- Ni2GaSb [Pmn21]: PET-OMat-S (machine-learned potential) (remark: without LO-TO splitting) maximum zone-center phonon frequency (no LO-TO splitting) 235 1/cm
- TiMoS3Se [P3m1], neutral selenium vacancy, 24 atoms/cell: r2SCAN+D3(BJ) (remark: doubtful: the average over energy may be far from the value at the Fermi level itself, and can even change the other way) electronic DOS in a window of about ±0.4 eV centered on the Fermi energy 0.179 states/eV per atom
- Li2CaSiO4(100) [I-42m], d_slab = 5.0 Å: r2SCAN meta-GGA electron affinity χ 2.82 eV
- SnSiGe2 [R3m], substitutional gallium impurity at the tin site, 1/7 substitution: DFT (PBEsol) unit-cell parameter a 4.080 angstrom, lattice parameter c 20.30 angstrom, ⟨dNN⟩ (dopant site, 4-fold coordination) 2.440 angstrom, relative change in mean atomic volume -1.802 %
- NiPdGe2 [Pmn21]: SCAN electronic DOS in a window of about ±0.2 eV centered on the Fermi energy 0.263 states/eV per atom
- WS3 [P4/ncc], sheet, 2 layers: r2SCAN meta-GGA computed Eg 1.22 eV
- Si2CGe(11-20) [P3m1], d_slab = 3.4 Å: DFT (PBEsol) ionization potential 4.90 eV
- Mo3SnTe8 [Pm], nanosheet, 1 monolayer: DFT-LDA (remark: doubtful) work function Φ 4.77 eV
- face-centered cubic Ag: DFT-LDA cell volume per atom 16.1 Å³/atom; vs measured: volume 17.06 Å³/atom (diffraction)
- BaSrTiPbO6 [Cm]: DFT (PBE) electron band mass 0.37 m0
- zincblende AlP, neutral phosphorus-on-aluminum antisite defect, Al-rich case, periodic cell with 32 atoms: DFT (PBEsol) (remark: doubtful) ΔEf 4.04 eV
- fluorite-type CoSi2 [Fm-3m]: DFT (PBEsol) cell volume per atom 12.5 Å³/atom; vs measured: volume 12.87 Å³/atom (diffraction)